Calculated properties

LiIn (space group Fd-3m) was studied in MS2, where its volume equals 20 A^3/atom. Measurements on it find a volume of 19.53 Å³/atom (diffraction).
CsCl-type caesium iodide (space group Pm-3m) was studied in r2SCAN+D3, where its volume equals 48 A^3/atom. As measured, it has a volume of 47.62 Å³/atom (diffraction).
Within DFT (LDA), L21 Ni2MnIn is found to have a volume of 13 A^3/atom. In the lab, it shows a volume of 14.01 Å³/atom (diffraction).
Within MACE-MPA-0 (a learned potential that was trained on PBE), at its own relaxed structure and not DFT's, USi3 (space group Pm-3m) is found to have a volume of 16 A^3/atom. As measured, USi3 (Pm-3m) has a volume of 16.44 Å³/atom (diffraction).
CsCl-type ScAu was studied in PET-MAD (a learned potential that was trained on r2SCAN), at its own relaxed structure and not DFT's, where its volume equals 20 A^3/atom. Measurements on it find a volume of 19.14 Å³/atom (diffraction).
Within RPBE, perovskite potassium trifluoromagnesate is found to have a volume of 14 A^3/atom. As measured, it has a volume of 12.70 Å³/atom (diffraction).
Within DFT (LDA), B2 TiCo (space group Pm-3m) is found to have a volume of 12 A^3/atom.
Within r2SCAN+D3, ZrSnS3 (space group Pnma) is found to have a volume of 24 A^3/atom. As measured, it has a volume of 23.63 Å³/atom (295 K, diffraction).
Within MS2, NaYbS2 (space group R-3m) is found to have a volume of 22 A^3/atom. As measured, NaYbS2 (R-3m) has a volume of 21.68 Å³/atom (293 K, diffraction).
Within OFR2, tritantalum pentanitride (space group Cmcm) is found to have a volume of 13 A^3/atom. In the lab, it shows a volume of 12.82 Å³/atom (diffraction).
strontium tetraborate (space group Pmn2_1) was studied in r2SCAN+D4, where its volume equals 8 A^3/atom. As measured, it has a volume of 8.37 Å³/atom (diffraction).
CeWO4Cl (space group Pc) was studied in r2SCAN+D3, where its volume equals 16 A^3/atom. Experiment gives it a volume of 15.78 Å³/atom (298 K, diffraction).
NaAlGe (space group P4/nmm) was studied in B3LYP, where its volume equals 22 A^3/atom. When NaAlGe (P4/nmm) is measured, the volume is 21.46 Å³/atom (diffraction).
γ-copper monobromide (space group F-43m) was studied in r2SCAN+D4, where its volume equals 22 A^3/atom. In experiments on CuBr (F-43m), the volume is 23.03 Å³/atom (diffraction).
Within HSEsol, rock-salt CaTe (space group Fm-3m) is found to have a volume of 32 A^3/atom. As measured, it has a volume of 31.93 Å³/atom (diffraction).
Within revTPSS, CsCeCdSe3 (space group Cmcm) is found to have a volume of 34 A^3/atom. Measurements on it find a volume of 32.91 Å³/atom (153 K, diffraction).
rock-salt zirconium(IV) carbide was studied in SCAN, where its volume equals 13 A^3/atom. In experiments on it, the volume is 12.98 Å³/atom (298 K, diffraction).
Within r2SCANh, c-trizirconium tetranitride (space group I-43d) is found to have a volume of 11 A^3/atom. In the lab, Zr3N4 (I-43d) shows a volume of 10.94 Å³/atom (diffraction).
CsCl-type TmCd was studied in vdW-DF2, where its volume equals 27 A^3/atom. As measured, it has a volume of 24.21 Å³/atom (diffraction).
Within DFT (LDA), carlinite (dithallium sulfide) is found to have a volume of 27 A^3/atom. In the lab, Tl2S (R3) shows a volume of 28.71 Å³/atom (diffraction).
zirconium dodecaboride (space group Fm-3m) was studied in r2SCAN0, where its volume equals 8 A^3/atom. Experiment gives it a volume of 7.82 Å³/atom (293 K, diffraction).
Within r2SCAN0, antigorite m = 17 (Mg48Si34O85(OH)62) is found to have a volume of 10 A^3/atom.
Within r2SCAN+D4, Mn2SiO4 (space group Pnma) is found to have a volume of 11 A^3/atom. When it is measured, the volume is 11.61 Å³/atom (diffraction).
aluminium hydride (space group R-3c) was studied in OFR2, where its volume equals 8 A^3/atom. In experiments on AlH3 (Pnnm), the volume is 9.52 Å³/atom (293 K, diffraction).
AuCl3 (space group P21/c) was studied in DFT (PBE) (remark: it relaxed far from the starting structure), where its volume equals 34 A^3/atom. Experimentally, it has a volume of 26.81 Å³/atom (diffraction).
Al (space group Fm-3m) was studied in DFT (PBE), where its volume equals 16 A^3/atom. As measured, it has a volume of 16.41 Å³/atom (diffraction).
Within PBE+D3, body-centered cubic columbium is found to have a volume of 17 A^3/atom. Experimentally, Nb (Im-3m) has a volume of 18.07 Å³/atom (diffraction).
Tl4Ta2S11 (space group P-1) was studied in revPBE+D3 (remark: D3 may have made this false; it relaxed far from the starting structure), where its volume equals 28 A^3/atom. When Tl4Ta2S11 (P-1) is measured, the volume is 25.74 Å³/atom (diffraction).
Within BEEF-vdW, tetragonal LaC2 (space group I4/mmm) is found to have a volume of 17 A^3/atom. In the lab, it shows a volume of 16.95 Å³/atom (diffraction).
caustic potash (space group P2_1/c) was studied in DFT (r2SCAN), where its volume equals 14 A^3/atom. When it is measured, the volume is 14.04 Å³/atom (diffraction).
Within r2SCANh, LiSn2As2 (space group R-3m) is found to have a volume of 24 A^3/atom.
rhombohedral elemental sulfur (space group R-3) was studied in DFT (r2SCAN), where its volume equals 25 A^3/atom. In experiments on it, the volume is 23.56 Å³/atom (183 K, diffraction).